Calculated properties

MgAl2O4 spinel (Fd-3m) by r2SCAN meta-GGA -> a-axis lattice thermal conductivity at 300 K (r2SCAN, phonon BTE) 35.84 W m-1 K-1, lattice thermal cond. κ$_{latt}$ ∥ b (T = 300 K, r2SCAN, Boltzmann eq.) 35.84 W m-1 K-1, phonon thermal conductivity along the c axis at 300 K from r2SCAN Boltzmann transport calculations 35.84 W m-1 K-1, Λ$_{50}$ at 300 K (phonon BTE, r2SCAN) 87.3 nm, direction-averaged phonon thermal conductivity of the isotopically pure crystal at 300 K from the Boltzmann transport equation with r2SCAN 36.28 W m-1 K-1, four-phonon contribution to the total scattering rate of heat-carrying phonons at 300 K (BTE, r2SCAN) 3.0 %; vs experiment: thermal conductivity 15 W/(m K) (ceramic), thermal conductivity 14.6 W/(m K) (spinel, 298 K)
trirutile ZnTa$_2$O$_6$ by r2SCAN meta-GGA -> a-axis lattice thermal conductivity at 300 K (r2SCAN, phonon BTE) 4.67 W m-1 K-1, lattice thermal cond. κ$_{latt}$ ∥ b (T = 300 K, r2SCAN, Boltzmann eq.) 4.67 W m-1 K-1, phonon thermal conductivity along the c axis at 300 K from r2SCAN Boltzmann transport calculations 4.07 W m-1 K-1, Λ$_{50}$ at 300 K (phonon BTE, r2SCAN) 12.0 nm, direction-averaged phonon thermal conductivity of the isotopically pure crystal at 300 K from the Boltzmann transport equation with r2SCAN 4.49 W m-1 K-1, four-phonon contribution to the total scattering rate of heat-carrying phonons at 300 K (BTE, r2SCAN) 13.5 %
Au$_2$O$_3$ (#43) by r2SCAN meta-GGA -> a-axis lattice thermal conductivity at 300 K (r2SCAN, phonon BTE) 51.10 W m-1 K-1, lattice thermal cond. κ$_{latt}$ ∥ b (T = 300 K, r2SCAN, Boltzmann eq.) 38.60 W m-1 K-1, phonon thermal conductivity along the c axis at 300 K from r2SCAN Boltzmann transport calculations 19.14 W m-1 K-1, Λ$_{50}$ at 300 K (phonon BTE, r2SCAN) 133.3 nm, direction-averaged phonon thermal conductivity of the isotopically pure crystal at 300 K from the Boltzmann transport equation with r2SCAN 36.30 W m-1 K-1, four-phonon contribution to the total scattering rate of heat-carrying phonons at 300 K (BTE, r2SCAN) 4.5 %
ordered Mg$_{0.75}$Zn$_{0.25}$O (#221) by r2SCAN+rVV10 -> a-axis lattice thermal conductivity at 300 K (r2SCAN, phonon BTE) 25.02 W m-1 K-1, lattice thermal cond. κ$_{latt}$ ∥ b (T = 300 K, r2SCAN, Boltzmann eq.) 25.02 W m-1 K-1, phonon thermal conductivity along the c axis at 300 K from r2SCAN Boltzmann transport calculations 25.02 W m-1 K-1, Λ$_{50}$ at 300 K (phonon BTE, r2SCAN) 152.5 nm, direction-averaged phonon thermal conductivity of the isotopically pure crystal at 300 K from the Boltzmann transport equation with r2SCAN 26.06 W m-1 K-1, four-phonon contribution to the total scattering rate of heat-carrying phonons at 300 K (BTE, r2SCAN) 8.7 %
Zn$_3$BeO$_4$ (#121) by r2SCAN meta-GGA -> a-axis lattice thermal conductivity at 300 K (r2SCAN, phonon BTE) 23.79 W m-1 K-1, lattice thermal cond. κ$_{latt}$ ∥ b (T = 300 K, r2SCAN, Boltzmann eq.) 23.79 W m-1 K-1, phonon thermal conductivity along the c axis at 300 K from r2SCAN Boltzmann transport calculations 21.60 W m-1 K-1, Λ$_{50}$ at 300 K (phonon BTE, r2SCAN) 118.5 nm, direction-averaged phonon thermal conductivity of the isotopically pure crystal at 300 K from the Boltzmann transport equation with r2SCAN 24.84 W m-1 K-1, four-phonon contribution to the total scattering rate of heat-carrying phonons at 300 K (BTE, r2SCAN) 6.0 %
NbBr$_2$Cl$_2$ (#71) by r2SCAN+rVV10 -> a-axis lattice thermal conductivity at 300 K (r2SCAN, phonon BTE) 4.58 W m-1 K-1, lattice thermal cond. κ$_{latt}$ ∥ b (T = 300 K, r2SCAN, Boltzmann eq.) 0.71 W m-1 K-1, phonon thermal conductivity along the c axis at 300 K from r2SCAN Boltzmann transport calculations 0.55 W m-1 K-1, Λ$_{50}$ at 300 K (phonon BTE, r2SCAN) 12.1 nm, direction-averaged phonon thermal conductivity of the isotopically pure crystal at 300 K from the Boltzmann transport equation with r2SCAN 1.97 W m-1 K-1, four-phonon contribution to the total scattering rate of heat-carrying phonons at 300 K (BTE, r2SCAN) 27.8 %
Cu$_2$InAlSe$_4$ (#82) by r2SCAN+rVV10 -> a-axis lattice thermal conductivity at 300 K (r2SCAN, phonon BTE) 5.41 W m-1 K-1, lattice thermal cond. κ$_{latt}$ ∥ b (T = 300 K, r2SCAN, Boltzmann eq.) 5.41 W m-1 K-1, phonon thermal conductivity along the c axis at 300 K from r2SCAN Boltzmann transport calculations 5.49 W m-1 K-1, Λ$_{50}$ at 300 K (phonon BTE, r2SCAN) 185.6 nm, direction-averaged phonon thermal conductivity of the isotopically pure crystal at 300 K from the Boltzmann transport equation with r2SCAN 5.47 W m-1 K-1, four-phonon contribution to the total scattering rate of heat-carrying phonons at 300 K (dispersion-corrected r2SCAN) 16.8 %
ScO$_2$ (#12) by r2SCAN meta-GGA -> a-axis lattice thermal conductivity at 300 K (r2SCAN, phonon BTE) 26.32 W m-1 K-1, lattice thermal cond. κ$_{latt}$ ∥ b (T = 300 K, r2SCAN, Boltzmann eq.) 24.51 W m-1 K-1, phonon thermal conductivity along the c axis at 300 K from r2SCAN Boltzmann transport calculations 22.38 W m-1 K-1, Λ$_{50}$ at 300 K (phonon BTE, r2SCAN) 27.0 nm, direction-averaged phonon thermal conductivity of the isotopically pure crystal at 300 K from the Boltzmann transport equation with r2SCAN 24.42 W m-1 K-1, four-phonon contribution to the total scattering rate of heat-carrying phonons at 300 K (BTE, r2SCAN) 3.8 %
coesite (SiO$_2$) by r2SCAN meta-GGA -> a-axis lattice thermal conductivity at 300 K (r2SCAN, phonon BTE) 9.39 W m-1 K-1, lattice thermal cond. κ$_{latt}$ ∥ b (T = 300 K, r2SCAN, Boltzmann eq.) 6.96 W m-1 K-1, phonon thermal conductivity along the c axis at 300 K from r2SCAN Boltzmann transport calculations 9.23 W m-1 K-1, Λ$_{50}$ at 300 K (phonon BTE, r2SCAN) 46.2 nm, direction-averaged phonon thermal conductivity of the isotopically pure crystal at 300 K from the Boltzmann transport equation with r2SCAN 9.06 W m-1 K-1, four-phonon contribution to the total scattering rate of heat-carrying phonons at 300 K (BTE, r2SCAN) 15.0 %; vs experiment: SiO2 (low quartz, P3121): thermal conductivity 10.4 W/(m K) (single crystal, along c, 298 K); SiO2 (quartz, P3121): thermal conductivity 7.243 W/(m K) (single crystal, in the basal plane, 273 K)
antifluorite Mg$_2$Si by r2SCAN meta-GGA -> a-axis lattice thermal conductivity at 300 K (r2SCAN, phonon BTE) 12.46 W m-1 K-1, lattice thermal cond. κ$_{latt}$ ∥ b (T = 300 K, r2SCAN, Boltzmann eq.) 12.46 W m-1 K-1, phonon thermal conductivity along the c axis at 300 K from r2SCAN Boltzmann transport calculations 12.46 W m-1 K-1, Λ$_{50}$ at 300 K (phonon BTE, r2SCAN) 27.8 nm, direction-averaged phonon thermal conductivity of the isotopically pure crystal at 300 K from the Boltzmann transport equation with r2SCAN 13.54 W m-1 K-1, four-phonon contribution to the total scattering rate of heat-carrying phonons at 300 K (BTE, r2SCAN) 8.4 %; vs experiment: thermal conductivity 7.9 W/(m K) (300 K), thermal conductivity 8.75 W/(m K) (300 K, total thermal conductivity)
chalcopyrite MgSnAs2 (I-42d) by r2SCAN+rVV10 -> a-axis lattice thermal conductivity at 300 K (r2SCAN, phonon BTE) 12.87 W m-1 K-1, lattice thermal cond. κ$_{latt}$ ∥ b (T = 300 K, r2SCAN, Boltzmann eq.) 12.87 W m-1 K-1, phonon thermal conductivity along the c axis at 300 K from r2SCAN Boltzmann transport calculations 13.42 W m-1 K-1, Λ$_{50}$ at 300 K (phonon BTE, r2SCAN) 279.8 nm, direction-averaged phonon thermal conductivity of the isotopically pure crystal at 300 K from the Boltzmann transport equation with r2SCAN 13.31 W m-1 K-1, four-phonon contribution to the total scattering rate of heat-carrying phonons at 300 K (BTE, r2SCAN) 10.8 %
Ca$_2$Pt$_3$O$_8$ (#166) by r2SCAN meta-GGA -> a-axis lattice thermal conductivity at 300 K (r2SCAN, phonon BTE) 32.26 W m-1 K-1, lattice thermal cond. κ$_{latt}$ ∥ b (T = 300 K, r2SCAN, Boltzmann eq.) 32.26 W m-1 K-1, phonon thermal conductivity along the c axis at 300 K from r2SCAN Boltzmann transport calculations 16.08 W m-1 K-1, Λ$_{50}$ at 300 K (phonon BTE, r2SCAN) 117.0 nm, direction-averaged phonon thermal conductivity of the isotopically pure crystal at 300 K from the Boltzmann transport equation with r2SCAN 27.16 W m-1 K-1, four-phonon contribution to the total scattering rate of heat-carrying phonons at 300 K (BTE, r2SCAN) 2.8 %